Calculated properties

* Bi3Se4 in R-3m: r2SCAN+rVV10 E_f -0.34 eV atom⁻¹; vs lab value: formation enthalpy -204.5 kJ/mol (powder, 298 K, EMF of concentration cells)
* monoclinic Co3(C2O4)(SeO3)2 in C2/m, monoclinic: r2SCAN+rVV10 crystal density 4.27 g/cm3, E_hull (compound itself excluded from the hull) 102 meV/atom, crystal binding energy relative to isolated atoms 4.89 eV atom⁻¹
* tetragonal barium trisulfide in P-421m, tetragonal: full matrix elements in PBEsol, on HSE06's bands mobility of electrons from a full-matrix-element calculation 21 cm² V⁻¹ s⁻¹
* chalcopyrite silver aluminum telluride: an optimally tuned hybrid with spin-orbit coupling computed bandgap energy 2.30 eV; vs lab value: band gap 2.2 eV (chalcopyrite)
* tetragonal Tl2MnSnTe4 in I-42m, tetragonal: r2SCAN with the gap of HSE06, with independent particles Im(ñ) of the film at 365 nm 1.83, refractive index n of the film at 365 nm 3.48
* tetragonal Hf4TaN5 in I4/m, tetragonal: r2SCAN meta-GGA computed bandgap energy 0.00 eV
* orthorhombic K2ZnSi2O6 in C2221, orthorhombic: r2SCAN meta-GGA static k value 7.5
* huntite-type lanthanum iron borate, temperature: 600: Boltzmann equation in the hybrid HSE06 (remark: without scattering by spins) orientationally averaged κph at T = 600 K from the BTE with HSE06 force constants 2.29 W/mK, lattice thermal conductivity along the least conductive direction at 600 K (BTE, HSE06) 2.07 W/mK, ratio of κL along the most conductive direction to that along the least conductive at 600 K (Boltzmann transport, HSE06) 1.16
* zinc silicate phase II: HSE06 hybrid DFT computed bandgap energy 4.69 eV; vs lab value: Zn2SiO4 (willemite, R-3): band gap 5.4 eV
* monoclinic GaAl2N3 in Cm, monoclinic: r2SCANh ion-clamped dielectric constant 4.42, min ω_opt(Γ) 167 cm^-1, maximum zone-center phonon frequency with LO-TO splitting 884 cm^-1
* orthorhombic Zn2TiON2 in Cmc21, orthorhombic: r2SCAN meta-GGA (remark: without LO-TO splitting) highest phonon wavenumber at q = 0 (without LO–TO splitting) 801 cm^-1
* triclinic Fe13Ge2 in P-1, triclinic, (1-21) surface plane: r2SCAN meta-GGA work function 4.69 eV
* monoclinic Hf8ON2 in C2/m, monoclinic: r2SCAN meta-GGA crystal density 13.28 g/cm3, E_hull (compound itself excluded from the hull) 31 meV/atom, crystal binding energy relative to isolated atoms 7.02 eV atom⁻¹, DOS at EF 0.43 per eV per atom
* rhombohedral Y4As3 in R-3m, rhombohedral: r2SCAN meta-GGA crystal density 5.14 g/cm3, E_hull (compound itself excluded from the hull) 52 meV/atom, crystal binding energy relative to isolated atoms 5.09 eV atom⁻¹, DOS at EF 0.39 per eV per atom
* Ag2Nb4O11 in Cc: r2SCAN meta-GGA crystal density 6.09 g/cm3, E_hull (compound itself excluded from the hull) 4 meV/atom, crystal binding energy relative to isolated atoms 6.11 eV atom⁻¹
* BaTb2Te4 in Pnma: r2SCAN meta-GGA elastic shear modulus 22 GPa, Young's modulus E 56 GPa